Calculated properties

Formula, Symmetry, System, Method, Remark, Cell volume per atom [Å^3/atom], experiment
Mg2Zn3O5, Cm, -, rigid-ion Morse (force field), -, 11.8, -
ceria (CeO2), -, -, revPBE, -, 13.9, "volume 13.19 Å³/atom (295 K, diffraction)"
BP, R-3m, -, PBE+D3(BJ), -, 11.5, BP (F-43m): volume 11.77 Å³/atom (diffraction)
W3Mo, R-3m, +2% biaxial strain in the (0001) plane, EAM (force field), -, 16.3, -
Ga6P3As2Sb, P3m1, -, PET-OMAD-S (machine-learned potential), -, 22.2, -
Ge2SSe, P21/m, +0.75% uniaxial strain along [010], LDA, -, 20.1, -
Ti3Co3SiGe2, P-62c, -, PBE, -, 13.5, -
ZrTe2, P-3m1, at 2 GPa, LDA, -, 26.5, -
Sc4SeTe5, Cm, at 4 GPa, rev-vdW-DF2, -, 25.1, -
Pb10S9Se, C2/m, +3% [001] uniaxial strain, PBEsol, -, 26.2, -
NaLiFe2F6, Amm2, +0.5% [100] uniaxial strain, PBEsol, -, 10.7, -
PtAgCuAl, Pmmm, at 9 GPa, EAM (force field), doubtful: it relaxed to a cell whose proportions differ from the given one's by over 8%, 13.8, -
Mg5HgO6, C2/m, -, PBE, -, 10.6, -
BiRuO3, R3m, -, LDA, -, 12.1, -
CuNiTi2O6, R3, -, PBE, -, 10.3, -
InGaTe2, R3m, -, PBEsol+D3(BJ), -, 30.2, -